Simulation summary

| compound | space group | system | theory | remark | result | lab value |
|---|---|---|---|---|---|---|
| Mg12Zn4Te15I | R3m | - | HSE06 | - | calculated maximum gap around the Fermi energy 2.461 eV; maximum local spin moment 0.056 μB | - |
| hexagonal Y2O3 | P-3m1 | - | MACE-MPA-0+D3(BJ) (machine-learned potential) | - | ΔHf -3.74 eV/atom | Y2O3 (Ia-3): formation enthalpy = -1900 kJ/mol (298 K) |
| Na3BiO4 | I-42m | (100) facet, 13.1 Å thick | HSE06@PBE | - | calculated energy band gap 2.35 eV | bulk Na3BiO4 (monoclinic, P2/c): band gap = 2.61 eV (powder) |
| VReS4 | P-6m2 | Sb substituting for S (next to 3 Re), 6.25% Sb | LDA | - | electronic density of states near the Fermi level (within about 0.4 eV) 0.575 states/eV per atom | - |
| Ge2TeSe | Pmc21 | freestanding sheet, N = 2 layers | rev-vdW-DF2 | doubtful: the cells may differ in a second way, such as a distortion that only some of them made, so their differences needn't come from the stated change | E_vac − E_CBM 3.89 eV | - |
| ZrAsBr | P3m1 | sheet, 1 layer | r²SCAN | doubtful: it includes the strain energy of another functional's geometry | ΔHf -1.16 eV/atom | - |
| HfZr2Sn3Se12 | - | freestanding sheet | PBE | - | E_vac − EF 5.94 eV | - |
| TiVO4 | P-421m | substitutional Bi on the vanadium site, 1/4 substitution | r²SCAN | - | electronic density of states near the Fermi level (within about 0.4 eV) 0.144 states/eV per atom; spin polarisation of the electronic states near the Fermi level 75.28 %; net spin magnetization integrated over the cell 2.001 μB; maximum local spin moment 1.003 μB | - |